DFT (PBE) run on orthorhombic SrRuO3 (Cmcm, orthorhombic) finished: lattice parameter a = 3.249 angstrom, b = 10.18 angstrom, unit-cell edge length c = 7.483 angstrom, theoretical density = 6.350 g/cm^3, ⟨dNN⟩ = 2.116 angstrom, shortest Ru nearest-neighbor distance = 1.961 angstrom [experiment: SrRuO3 (orthorhombic, Pnma): density = 6.484 g/cm³]
DFT (PBEsol) run on rhombohedral Hf2PtNiSn2 (R3m, rhombohedral), biaxial ε∥ = +0.75%, (0001) plane finished: lattice parameter a = 4.401 angstrom, unit-cell edge length c = 21.28 angstrom, theoretical density = 11.84 g/cm^3, ⟨dNN⟩ = 2.636 angstrom, shortest bond length from Pt to its first coordination sphere = 2.707 angstrom, maximum first-shell Pt–neighbour separation r_max = 2.737 angstrom
DFT (PBE) run on orthorhombic CaMgB8 (Pmn21, orthorhombic) finished: lattice parameter a = 4.392 angstrom, b = 5.415 angstrom, unit-cell edge length c = 7.924 angstrom, theoretical density = 2.659 g/cm^3, ⟨dNN⟩ = 1.876 angstrom, shortest bond length from B to its first coordination sphere = 1.687 angstrom
DFT (PBE) run on tetragonal GaSb (P4/mmm, tetragonal) finished: lattice parameter a = 3.265 angstrom, unit-cell edge length c = 4.592 angstrom, theoretical density = 6.493 g/cm^3, ⟨dNN⟩ = 3.256 angstrom [experiment: GaSb (sphalerite, F-43m): density = 5.619 g/cm³]
DFT (PBEsol) run on trigonal Sn3C2Ge (P3m1, trigonal), under an applied pressure of 12 GPa finished: lattice parameter a = 3.383 angstrom, unit-cell edge length c = 20.86 angstrom, theoretical density = 7.274 g/cm^3, ⟨dNN⟩ = 2.241 angstrom, shortest bond length from Sn to its first coordination sphere = 2.093 angstrom, maximum first-shell Sn–neighbour separation r_max = 3.383 angstrom
DFT (PBE) run on hexagonal InGaN2 (P-6m2, hexagonal) finished: lattice parameter a = 3.599 angstrom, unit-cell edge length c = 4.856 angstrom, theoretical density = 6.480 g/cm^3, ⟨dNN⟩ = 2.078 angstrom, shortest Ga nearest-neighbor distance = 2.078 angstrom
DFT (PBE) run on hexagonal WMoRu6 (P-6m2, hexagonal), under uniaxial strain of -2.25% in the [1-100] direction finished: lattice parameter a = 5.417 angstrom, unit-cell edge length c = 4.381 angstrom, theoretical density = 13.03 g/cm^3, ⟨dNN⟩ = 2.696 angstrom, shortest bond length from Ru to its first coordination sphere = 2.694 angstrom, maximum first-shell Ru–neighbour separation r_max = 2.787 angstrom
r2SCAN meta-GGA run on monoclinic SnZnSeTe (Pm, monoclinic), biaxial ε∥ = -3%, (001) plane finished: lattice parameter a = 4.384 angstrom, b = 4.103 angstrom, unit-cell edge length c = 6.490 angstrom, theoretical density = 5.626 g/cm^3, ⟨dNN⟩ = 2.536 angstrom, shortest bond length from Zn to its first coordination sphere = 2.391 angstrom
DFT (PBE) run on hexagonal BaFe2Al9 (P6/mmm, hexagonal), biaxial ε∥ = -1.5%, (0001) plane finished: lattice parameter a = 7.884 angstrom, unit-cell edge length c = 3.985 angstrom, theoretical density = 3.807 g/cm^3, ⟨dNN⟩ = 2.524 angstrom, shortest bond length from Fe to its first coordination sphere = 2.276 angstrom, maximum first-shell Fe–neighbour separation r_max = 2.557 angstrom [experiment: unstrained BaFe2Al9 (P6/mmm): a = 8.04, c = 3.89 Å (single crystal, X-ray diffraction), density = 3.64 g/cm³ (single crystal, measured density)]
DFT-LDA run on rhombohedral Sc3InGaN5 (R3m, rhombohedral) finished: lattice parameter a = 3.148 angstrom, unit-cell edge length c = 37.70 angstrom, theoretical density = 5.996 g/cm^3, ⟨dNN⟩ = 2.195 angstrom
DFT (PBEsol) run on tetragonal HfZrO4 (I41/a, tetragonal), under uniaxial strain of +1.2% in the [001] direction finished: lattice parameter a = 5.042 angstrom, unit-cell edge length c = 10.43 angstrom, theoretical density = 8.360 g/cm^3, ⟨dNN⟩ = 2.054 angstrom, shortest bond length from Zr to its first coordination sphere = 2.074 angstrom, maximum first-shell Zr–neighbour separation r_max = 2.074 angstrom
DFT (PBEsol) run on orthorhombic HfZrGe2Se8 (C222, orthorhombic), under an applied pressure of 2 GPa finished: lattice parameter a = 7.324 angstrom, b = 10.54 angstrom, unit-cell edge length c = 7.384 angstrom, theoretical density = 6.099 g/cm^3, ⟨dNN⟩ = 2.595 angstrom, shortest bond length from Zr to its first coordination sphere = 2.612 angstrom
DFT (PBEsol) run on monoclinic Sn4S5Se3 (Cm, monoclinic), biaxial ε∥ = -4.5%, (100) plane finished: lattice parameter a = 12.90 angstrom, b = 7.212 angstrom, unit-cell edge length c = 7.043 angstrom, theoretical density = 5.234 g/cm^3, ⟨dNN⟩ = 2.567 angstrom, shortest bond length from S to its first coordination sphere = 2.536 angstrom
r2SCAN meta-GGA run on rhombohedral ZrTiNb2N4 (R3m, rhombohedral), biaxial ε∥ = -1%, (0001) plane finished: lattice parameter a = 3.094 angstrom, unit-cell edge length c = 30.83 angstrom, theoretical density = 7.425 g/cm^3, ⟨dNN⟩ = 2.181 angstrom, shortest bond length from Zr to its first coordination sphere = 2.241 angstrom, maximum first-shell Zr–neighbour separation r_max = 2.258 angstrom
DFT (PBE) run on tetragonal YBa2TaO6 (P4/mmm, tetragonal), under an applied pressure of 12 GPa finished: lattice parameter a = 4.159 angstrom, unit-cell edge length c = 8.330 angstrom, theoretical density = 7.382 g/cm^3, ⟨dNN⟩ = 2.184 angstrom, average distance from the Ba site to its 12 nearest neighbors = 2.949 angstrom
DFT (PBEsol) run on monoclinic La4B2N5 (C2/m, monoclinic) finished: lattice parameter a = 12.54 angstrom, b = 3.643 angstrom, unit-cell edge length c = 9.099 angstrom, theoretical density = 6.705 g/cm^3, ⟨dNN⟩ = 1.940 angstrom, cell angle beta (conventional cell) = 129.5 deg
PBE+D3(BJ) run on trigonal TaNBr (P-3m1, trigonal) finished: lattice parameter a = 3.207 angstrom, unit-cell edge length c = 23.36 angstrom, theoretical density = 8.773 g/cm^3, ⟨dNN⟩ = 2.333 angstrom
r2SCAN meta-GGA run on orthorhombic Zr4HfO10 (Immm, orthorhombic) finished: lattice parameter a = 3.594 angstrom, b = 5.083 angstrom, unit-cell edge length c = 17.97 angstrom, theoretical density = 7.114 g/cm^3, ⟨dNN⟩ = 2.197 angstrom, shortest bond length from Zr to its first coordination sphere = 2.202 angstrom
r2SCAN+rVV10 run on CdSnO2 (P4mm) finished: lattice parameter a = 3.885 angstrom, unit-cell edge length c = 4.411 angstrom, theoretical density = 6.565 g/cm^3, ⟨dNN⟩ = 2.185 angstrom
r2SCAN meta-GGA run on orthorhombic Zr2V3W4Mo (Cmm2, orthorhombic), under uniaxial strain of +1% in the [010] direction finished: lattice parameter a = 3.139 angstrom, b = 4.646 angstrom, unit-cell edge length c = 22.12 angstrom, theoretical density = 12.01 g/cm^3, ⟨dNN⟩ = 2.616 angstrom, shortest bond length from V to its first coordination sphere = 2.536 angstrom
DFT (PBEsol) run on Na2IrO3 (C2/m) finished: lattice parameter a = 5.465 angstrom, b = 9.436 angstrom, unit-cell edge length c = 5.557 angstrom, theoretical density = 7.039 g/cm^3, ⟨dNN⟩ = 2.113 angstrom, cell angle beta (conventional cell) = 109.5 deg [experiment: a = 5.427, b = 9.395, c = 5.614 Å (monoclinic honeycomb, single crystal, x-ray diffraction, on the paper's own axes)]
PBE+U run on trigonal Rb3ErV2O8 (P-3m1, trigonal) finished: lattice parameter a = 6.059 angstrom, unit-cell edge length c = 8.001 angstrom
DFT (PBE) run on trigonal NaLiTi4O6 (P-3m1, trigonal) finished: lattice parameter a = 3.034 angstrom, unit-cell edge length c = 15.09 angstrom, theoretical density = 4.382 g/cm^3, ⟨dNN⟩ = 2.127 angstrom
r2SCAN meta-GGA run on AlInGa6Sb8 (F-43m) finished: lattice parameter a = 12.39 angstrom, theoretical density = 5.358 g/cm^3, ⟨dNN⟩ = 2.671 angstrom, shortest bond length from In to its first coordination sphere = 2.772 angstrom, maximum first-shell In–neighbour separation r_max = 2.772 angstrom